Calculated properties

Calculations on Y2AgCu [P4/mmm] with DFT (r2SCAN) yield a basal-plane ρ_e-ph at 300 K of 19.76 μΩ-cm, a phonon-limited resistivity along the c axis at 300 K of 20.00 μΩ-cm, an electron-phonon coupling constant λ of 0.398 and an average distance an electron travels between collisions at 300 K of 6.407 nm. With r²SCAN+D3(BJ), we obtain for Mg3CdO4 [Pmmm] (+1.5% uniaxial strain along [100], other dimensions held) a computed bandgap of 2.54 eV. With hybrid DFT (HSE06), we obtain for Al4SiC4 [P63mc] (+0.75% [11-20] uniaxial strain) a computed direct gap E_g,dir of 2.696 eV. Measurements on unstrained Al4SiC4 (hexagonal wurtzite-type Al4SiC4, P63mc) find a smallest direct gap of 3.2 eV (phase modulated spectroscopic ellipsometry). With rev-vdW-DF2, we obtain for Fe2Mn2YLaP4 [C222] (remark: doubtful: it includes the strain energy of another functional's geometry) an E_form of -1.00 eV per atom. Calculations on MgZnSi2As4 [I-4] with PET-OMat-S (machine-learned potential) yield a bulk modulus of 62 GPa. Calculations on AgYSe2 [C2/m] with HSE12 yield a computed bandgap of 2.95 eV. Calculations on Hg3MgSeTe3 [Cm] with mBJ yield a computed bandgap of 0.40 eV. Calculations on TiMo3S2Se6 [P3m1] with MS-PBEl (remark: doubtful: it includes the strain energy of another functional's geometry) yield an E_form of -0.72 eV per atom. With r²SCAN+D3(BJ), we obtain for Ga3AlSe4F4 [P3m1] an E_form of -1.68 eV per atom. With PET-OMAD-S (machine-learned potential), we obtain for Al3CoPt2 [P4/mmm] (+0.75% [110] uniaxial strain) an elastic strain energy of 0.377 meV per atom and a uniaxial stress (tension positive) of 1.260 GPa. With DFT-PBEsol, we obtain for AlCu3Ba2 [Cm] an average distance from the Cu site to the atoms in its nearest-neighbour shell of 2.480 Å. Calculations on GaCd2CsSe4 [I-42m] with PET-OMAD-S (machine-learned potential) yield a V/N of 28.9 Å³ per atom.